DFT results

Formula, Space group, Case, experimental value, Method, Remark, Result
Fe2Co2Sn, #166, -, -, DFT (LDA), -, formation energy 0.04 eV per atom
SrSc2TiO6, #123, -, -, GW (G0W0@PBEsol), -, computed smallest direct gap 0.995 eV
NbPd6Cu, Cmmm, Cmmm order, -, DFT-PBEsol, -, density of states within about 0.4 eV of the Fermi level 0.790 states/eV per atom; energy relative to the P4/mmm order 28.92 meV/atom
CrPt2Ag, P4/mmm, -, -, SevenNet-l3i5 (machine-learned potential), -, shear modulus (Hill average) 49.38 GPa; Young's modulus (Hill average) 135.2 GPa; Poisson's ratio (Hill average) 0.369; longitudinal speed of sound in a polycrystal 4.032 km/s; transverse speed of sound in a polycrystal 1.837 km/s; elastic Debye temperature 246.7 K
AuSi, #194, -, -, RPA@r2SCAN, -, formation energy 0.30 eV per atom
AlIn2Se3, P1, +2.4% uniaxial strain along [010], -, SevenNet-0+D3(BJ) (machine-learned potential), -, volume 28.4 Å³ per atom
Mn3HgS4, #25, -, -, PET-OMat-S (machine-learned potential), not the ground state, lowest optical phonon at the zone centre (negative if imaginary) 32.71 cm⁻¹
TaW3Se8, #187, [11-20] axis strained uniaxially by -2%, -, r2SCAN+D3(BJ), -, "density of states within about 0.4 eV of the Fermi level 0.205 states/eV per atom; energy relative to the unstrained cell 5.045 meV/atom; uniaxial stress, positive in tension -3.869 GPa"
WCl3Br, #12, -, -, HSE06+D3, -, computed band gap 1.24 eV
C22H18O2, #2, pressure: 2 GPa, "C22H18O2 (P-1): a = 8.128, b = 9.465, c = 10.758 Å (single crystal, 100 K, single-crystal X-ray diffraction, on the paper's own axes)", rVV10, -, lattice constant a 7.910 Å; lattice constant b 9.138 Å; lattice constant c 9.928 Å; density 1.535 g/cm³; mean distance to the nearest neighbour 1.146 Å; shortest distance from C to its first shell of neighbours 1.083 Å
LaZnGe, #194, -, -, DFT (r2SCAN), -, elastic constant C33 122.1 GPa; elastic constant C44 56.93 GPa; Poisson's ratio (Hill average) 0.198; longitudinal speed of sound in a polycrystal 4.843 km/s; transverse speed of sound in a polycrystal 2.973 km/s; elastic Debye temperature 342.8 K
In6S2Se2Te5, #12, -, -, TM, -, density of states within about 0.4 eV of the Fermi level 0.234 states/eV per atom
C9H6FNO3Te, #2, -, -, rVV10, without LO-TO splitting, highest zone-center phonon 3163 cm⁻¹
NiCuAl2, #44, under biaxial strain of +3% in the (001) plane, -, PET-OMat-S (machine-learned potential), -, volume 13.4 Å³ per atom
PrAgAl3, I4mm, -, -, BEEF-vdW, -, density of states within about 0.2 eV of the Fermi level 1.089 states/eV per atom; spin polarisation near the Fermi level 68.37 %; largest spin moment on one atom 2.097 μB
NaZr2Cl6, #162, -, -, PBEsol+SOC, -, density of states within about 0.2 eV of the Fermi level 0.949 states/eV per atom